Calculated properties

Within PBE, α-trimagnesium dibismuthide (remark: doubtful) is found to have a Voigt–Reuss–Hill shear modulus of 14.59 GPa, an aggregate Young's modulus Y (VRH) of 38.95 GPa, a single-crystal elastic constant C11 of 60.39 GPa, a single-crystal elastic constant C12 of 36.00 GPa, a single-crystal elastic constant C13 of 23.03 GPa and a single-crystal elastic constant C33 of 68.99 GPa. Measurements on Mg3Bi2 (P-3m1) find a shear modulus of 13.4 GPa (resonant ultrasound spectroscopy) and a Young's modulus of 36 GPa (by resonant ultrasound spectroscopy).
Within PBEsol, rhombohedral Bi3Sb5 (bismuth antimonide) (R3m) is found to have a Voigt–Reuss–Hill shear modulus of 23.76 GPa, an aggregate Young's modulus Y (VRH) of 60.19 GPa, a single-crystal elastic constant C11 of 91.82 GPa, a single-crystal elastic constant C12 of 27.68 GPa, a single-crystal elastic constant C13 of 28.19 GPa and a single-crystal elastic constant C33 of 50.30 GPa.
Within PET-OMAD-S (machine-learned potential), rhombohedral Zr2RuNb2N5 (zirconium ruthenium niobium nitride) (R3m) is found to have a Voigt–Reuss–Hill shear modulus of 119.5 GPa, an aggregate Young's modulus Y (VRH) of 310.5 GPa, a single-crystal elastic constant C11 of 450.1 GPa, a single-crystal elastic constant C12 of 175.2 GPa, a single-crystal elastic constant C13 of 199.5 GPa and a single-crystal elastic constant C33 of 306.4 GPa.
Within PET-OMat-S (machine-learned potential), rhombohedral TlInV2O6 (thallium indium vanadium oxide) (R-3) (R-3 site ordering, fraction of unlike pairs = 100%) is found to have a Voigt–Reuss–Hill shear modulus of 8.06 GPa, an aggregate Young's modulus Y (VRH) of 17.66 GPa, a max. Γ phonon freq. (computed cell) of 920.8 cm^-1 and an energy relative to the R3 ordering of 11.65 meV atom⁻¹.
Within SevenNet-l3i5 (machine-learned potential), tetragonal Ca2AgGe (calcium silver germanide) (P4/mmm) is found to have a Voigt–Reuss–Hill shear modulus of 17.36 GPa, an aggregate Young's modulus Y (VRH) of 45.95 GPa and a max. Γ phonon freq. (computed cell) of 185.9 cm^-1.
Within PET-OMat-S (machine-learned potential), cubic intermetallic NbMo (Pm-3m) is found to have a Voigt–Reuss–Hill shear modulus of 55.77 GPa, an aggregate Young's modulus Y (VRH) of 153.8 GPa, a Hill-averaged Poisson ratio of 0.379, a longitudinal sound velocity v_l (polycrystalline) of 5.551 km s⁻¹, a shear sound speed (polycrystalline) of 2.454 km s⁻¹ and an elastic Debye temperature θ_D of 321.1 K. Measurements on Nb0.5Mo0.5 (alloy, bcc, Im-3m) find a Debye temperature of 380 K (calorimetric).
Within LDA, hexagonal SiSn (P6_3mc) is found to have a Voigt–Reuss–Hill shear modulus of 43.44 GPa, an aggregate Young's modulus Y (VRH) of 106.9 GPa, a single-crystal elastic constant C11 of 131.1 GPa, a single-crystal elastic constant C12 of 39.16 GPa, a single-crystal elastic constant C13 of 26.33 GPa and a single-crystal elastic constant C33 of 150.2 GPa.
Within PET-OMat-S (machine-learned potential), SnCSi14 (P-42m) is found to have a Voigt–Reuss–Hill shear modulus of 56.78 GPa, an aggregate Young's modulus Y (VRH) of 140.6 GPa, a single-crystal elastic constant C11 of 148.5 GPa, a single-crystal elastic constant C12 of 59.24 GPa, a single-crystal elastic constant C13 of 62.00 GPa and a single-crystal elastic constant C33 of 141.0 GPa.